First-principles data

TaNi<sub>2</sub> (Cmmm, #65) | BEEF-vdW | theoretical band gap: 0.00 eV
Cd2SiSeS3 (P1) | PET-OMAD-S (machine-learned potential) | energy of formation: -0.61 eV/atom
stannite Cu<sub>2</sub>HgSiTe<sub>4</sub>, ε_[100] = +0.8%, uniaxial | r²SCAN | volume: 28.1 Å³/atom
In<sub>4</sub>SbN<sub>3</sub> (Pm-3m, #221) | SCAN+rVV10 | energy of formation: 0.76 eV/atom
CaZn<sub>2</sub>P (Cm, #8) | PET-OMat-S (machine-learned potential) (remark: without LO-TO splitting) | top optical phonon: 286 cm-1
Ga<sub>2</sub>AlP<sub>2</sub>Sb (I-4m2, #119), under 3 GPa pressure | HSE06 | theoretical band gap: 1.37 eV
Cr<sub>5</sub>Pb (Cmmm, #65) | r²SCAN (remark: doubtful: it relaxed to a cell whose proportions differ from the given one's by over 8%) | theoretical band gap: 0.00 eV
In2NP (R3m) | v2-sregTM | theoretical band gap: 0.00 eV
AuAgIn<sub>4</sub> (P4/mmm, #123) | HSE06 | theoretical band gap: 0.00 eV
Mo<sub>2</sub>AuC (P6<sub>3</sub>/mmc, #194) | PBEsol | bulk modulus: 238 GPa
SrNiF<sub>6</sub> (R-3m, #166), under 12 GPa pressure | HSE06 | lattice constant a: 6.813 Å | lattice constant c: 6.436 Å | density: 5.012 g/cm³ | mean distance to the nearest neighbour: 1.842 Å | shortest distance from Ni to its first shell of neighbours: 1.741 Å | longest distance from Ni to its first shell of neighbours: 1.741 Å; vs experimental value: SrNiF6 (R-3m) at ambient pressure: a = 7.074, c = 6.656 Å (diffraction)
Al<sub>4</sub>HfTiO<sub>10</sub> (Amm2, #38) | SevenNet-l3i5 (machine-learned potential) | volume: 10.9 Å³/atom
Co<sub>4</sub>HfNbSi<sub>4</sub> (Cmmm, #65) | r²SCAN | density: 8.027 g/cm³ | mean distance to the nearest neighbour: 2.332 Å | lattice constant a: 5.162 Å | lattice constant b: 9.618 Å | lattice constant c: 5.163 Å | mean distance from the Nb site to its 16 nearest neighbours: 2.923 Å
HgMoO<sub>4</sub> (mercury(II) molybdate) (C2/c, #15), ε_[100] = +0.8%, uniaxial | PET-OMat-S (machine-learned potential) | volume: 14.7 Å³/atom; vs experimental value: unstrained HgMoO4 (C2/c): volume = 13.58 Å³/atom (diffraction)
SnHgSe<sub>2</sub> (R3m, #160) | LDA (remark: doubtful: it includes the strain energy of another functional's geometry) | energy of formation: -0.16 eV/atom
FeIn (P6/mmm, #191) | SevenNet-0 (machine-learned potential) | volume: 19.0 Å³/atom